In experiments on unstrained VTe2 (C2/m), the volume is 24.47 Å³/atom (diffraction). We ran r2SCAN+rVV10 on 1T-VTe2 (P-3m1) (+1% uniaxial strain along [0001]) and found that its volume is 26.2 Å3/atom.
Experiment gives YbZn (Pm-3m) a volume of 23.90 Å³/atom (diffraction). When B2 YbZn (Pm-3m) is calculated with PET-OMat-S (machine-learned potential), the volume is 21.6 Å3/atom.
When CaTe (Fm-3m) at ambient pressure is measured, the volume is 31.93 Å³/atom (diffraction). We ran SCAN on calcium telluride (CaTe) (Pm-3m) (at 1.5 GPa) and found that its volume is 29.0 Å3/atom.
Experimentally, CO2 (Pa-3) at ambient pressure has a volume of 14.82 Å³/atom (150 K, diffraction). We ran BEEF-vdW on CO2-III (Cmce) (at 2 GPa) and found that its volume is 14.0 Å3/atom.
We ran DFT-r2SCAN on the Au-In-Sn compound Au9InSn2 (P-6m2) (-1.5% isotropic strain within the (0001) plane) and found that its volume is 20.6 Å3/atom.
When gallium indium arsenide (Ga2InAs3) (Cmc21) is calculated with DFT-r2SCAN, the volume is 24.6 Å3/atom.
When hafnium zirconium nickel germanide (HfZr2Ni4Ge4) (Immm) (+0.5% axial strain in the [100] direction) is calculated with DFT-PBEsol, the volume is 14.7 Å3/atom.
When YLu3Cu4C4 (Pmm2) is calculated with SevenNet-l3i5 (machine-learned potential), the volume is 15.5 Å3/atom.
In the lab, unstrained CsScH2P2O8 (P21/c) shows a volume of 12.88 Å³/atom (295 K, diffraction). We ran MACE-MPA-0 (machine-learned potential) on CsScH2P2O8 (P21/c) (+3% axial strain in the [100] direction) and found that its volume is 13.8 Å3/atom.
Measurements on unstrained C4HN5 (P21/c) find a volume of 12.52 Å³/atom (110 K, diffraction). When C4HN5 (P21/c) (+1.6% biaxial strain in the (010) plane) is calculated with rVV10, the volume is 12.4 Å3/atom.
Experimentally, unstrained Fe2O3 (R-3c) has a volume of 10.04 Å³/atom (diffraction). We ran rigid-ion Morse (force field) on post-perovskite Fe2O3 (Cmcm) (-1.6% isotropic strain within the (001) plane) and found that its volume is 8.8 Å3/atom.
When the Ca-La-Au-Ga compound CaLaAuGa (P4/nmm) is calculated with PET-OMat-S (machine-learned potential), the volume is 26.0 Å3/atom.
When PbH4 (C2/c) is calculated with PET-MAD-S 1.6+D3(BJ) (machine-learned potential), the volume is 16.5 Å3/atom.
When Zr2SiGeO8 (I-4m2) is calculated with MACE-MPA-0+D3(BJ) (machine-learned potential), the volume is 11.6 Å3/atom.
When Nb5Mn4Co (P4/mmm) is calculated with PET-OMat-S (machine-learned potential), the volume is 14.5 Å3/atom.
When ordered Na0.25Li0.75O (P-1) (P-1 ordered phase, 56% dissimilar pairs) is calculated with SevenNet-0+D3(BJ) (machine-learned potential) (remark: doubtful: the cells may differ in a second way, such as a distortion that only some of them made, so their differences needn't come from the stated change), the volume is 10.1 Å3/atom.
We ran r2SCAN+rVV10 on WPtNi2Al4 (R3m) (+0.75% uniaxial strain along [11-20]) and found that its volume is 13.2 Å3/atom.
We ran HSE03 on CoPb2 (C2/m) (remark: doubtful: it relaxed to a cell whose proportions differ from the given one's by over 8%) and found that its volume is 24.5 Å3/atom.
When Cd3Zn3Se5Te (P3m1) (+1.6% isotropic strain within the (0001) plane) is calculated with DFT-PBEsol, the volume is 26.7 Å3/atom.
When the Au-Ag-Cu-Sn compound AuAg4CuSn4 (Pm) (-2% isotropic strain within the (001) plane) is calculated with MACE-MPA-0 (machine-learned potential), the volume is 21.8 Å3/atom.
We ran DFT-r2SCAN on potassium sodium yttrium chloride (KNa2YCl6) (R3) and found that its volume is 27.9 Å3/atom.
When Sc3GeN (Pm-3m) (at 6 GPa) is calculated with N12, the volume is 15.2 Å3/atom.
When Sn5C3Si2 (Imm2) is calculated with PET-MAD-S 1.6 (machine-learned potential), the volume is 20.5 Å3/atom.
When K2NaZnF6 (I4/m) is calculated with TM (remark: doubtful), the volume is 14.0 Å3/atom.